Simulation summary

When Mn2NiSn (Ama2) is calculated with PET-OMat-S (machine-learned potential), the ΔE_f is 0.00 eV per atom. When Sr2ZrTiO6 (P4/mmm) is calculated with r²SCAN, the ΔE_f is -3.48 eV per atom. Measurements on ZrMn2 (P63/mmc) find a formation enthalpy of -74.1 kJ/mol (powder, high-temperature direct synthesis calorimetry). When C15 ZrMn2 (Fd-3m) is calculated with PBEsol, the ΔE_f is -0.24 eV per atom. We ran PBEsol on CuIn (P4/mmm) (started as P4/mmm) (remark: doubtful: it includes the strain energy of another functional's geometry) and found that its ΔE_f is 0.14 eV per atom. We ran PBEsol on Sr2Hg4CdSn (R-3m) and found that its ΔE_f is -0.45 eV per atom. When ordered Hf0.25Zr0.75C (C2/m) is calculated with r²SCAN, the ΔE_f is -1.10 eV per atom. When NiAl (Pm-3m) is measured, the formation enthalpy is -120 kJ/mol (give or take 0.041, by oxide melt solution calorimetry). When NiAl (Amm2) (relaxed from orthorhombic Amm2) is calculated with r²SCAN (remark: doubtful: it includes the strain energy of another functional's geometry), the ΔE_f is -0.46 eV per atom. When Pb2ZrTiO6 (P4mm) is calculated with RPBE (remark: doubtful: it includes the strain energy of another functional's geometry), the ΔE_f is -2.16 eV per atom. When ordered MgGe0.5Si0.5O3 (Cc) is calculated with SevenNet-l3i5 (machine-learned potential), the ΔE_f is -2.46 eV per atom. When Al2Sn2O7 (C2/m) is calculated with MACE-MPA-0 (machine-learned potential), the ΔE_f is -2.14 eV per atom. Measurements on BN (F-43m) find a formation enthalpy of -266.9 kJ/mol (powder, 298.15 K, fluorine bomb calorimetry). We ran LDA on BN (F-43m) and found that its ΔE_f is -1.60 eV per atom. When ordered Ga0.6Al0.4Sb (Imm2) is calculated with r²SCAN+rVV10 (remark: doubtful: it includes the strain energy of another functional's geometry), the ΔE_f is -0.21 eV per atom. We ran LAK on Sr2TiSnO6 (P4/mmm) (remark: doubtful: it includes the strain energy of another functional's geometry) and found that its ΔE_f is -3.02 eV per atom. When TaVCN (R3m) is calculated with PBEsol, the ΔE_f is -0.91 eV per atom. We ran MACE-MPA-0+D3(BJ) (machine-learned potential) on ScGa3O6 (Cm) and found that its ΔE_f is -2.50 eV per atom. As measured, V3Sn (Pm-3n) has a formation enthalpy of -66.9 kJ/mol (cubic, 298 K). We ran r²SCAN on A15 V3Sn (Pm-3n) (remark: doubtful: it includes the strain energy of another functional's geometry) and found that its ΔE_f is -0.10 eV per atom.